DFT results

crystal  symmetry  case  theory  remark  result  lab value
monoclinic W$_{2}$Mo$_{2}$Ge$_{3}$Si$_{5}$  Pm, no. 6  neutral interstitial H atom (H$_{\mathrm{i}}$), supercell size: 24 atoms  PBE  -  density of states within about 0.4 eV of the Fermi level 0.183 states/eV per atom  -
trigonal SnSi$_{5}$C$_{6}$  P3m1, no. 156  -  PBEsol  -  calculated widest gap near the Fermi level 0.626 eV; calculated gap between filled and empty levels 0.626 eV  -
GeSiO4  P21  neutral O vacancy (site 1 of 4), 24-atom cell, from the pure elements  MACE-MPA-0+D3(BJ) (machine-learned potential)  -  defect formation energy 3.85 eV  -
monoclinic Li$_{3}$GaAl$_{2}$O$_{6}$  C2/m, no. 12  neutral antisite Li on the Al sublattice (Li$_{\mathrm{Al}}$), supercell size: 36 atoms  PBEsol  -  net spin moment of the cell 2 μB; largest spin moment on one atom 0.223 μB  -
monoclinic Ir$_{4}$ZnAlB$_{4}$(110) slab  C2/m, no. 12  film thickness 5.7 Å  PBE  -  work function 4.24 eV  -
sylvite (muriate of potash)  -  (001) facet, film thickness 15.6 Å  LDA  -  electron affinity 1.40 eV  KCl (Fm-3m): electron affinity 0.413 eV
zinc blende indium monophosphide  F-43m, no. 216  -  PBE  -  bulk modulus 60 GPa  bulk modulus 72.5 GPa
MoSSe  P63mc  sheet, 2 layers  r2SCAN+rVV10  doubtful  mean electron mass 0.53 m_e  -
3R-tungsten(IV) sulfide  -  nanosheet, 2 ML  HSE06  -  calculated band gap 1.97 eV  WS2 (R3m): optical gap 2.0 eV (nanostructure, 1 layer, 295 K, photoluminescence)
rhombohedral Sc$_{2}$AlInO$_{6}$  R3, no. 146  -  LAK  -  volume 11.4 Å³/atom  -
TlBiSe2  R-3m  neutral Tl vacancy, 28-atom cell, from the pure elements  PBE  doubtful: it includes the strain energy of another functional's geometry  defect formation energy 0.85 eV  -
monoclinic WMoSi$_{4}$(110) slab  C2/m, no. 12  film thickness 8.9 Å  PBEsol  -  surface energy 2.48 J/m2  -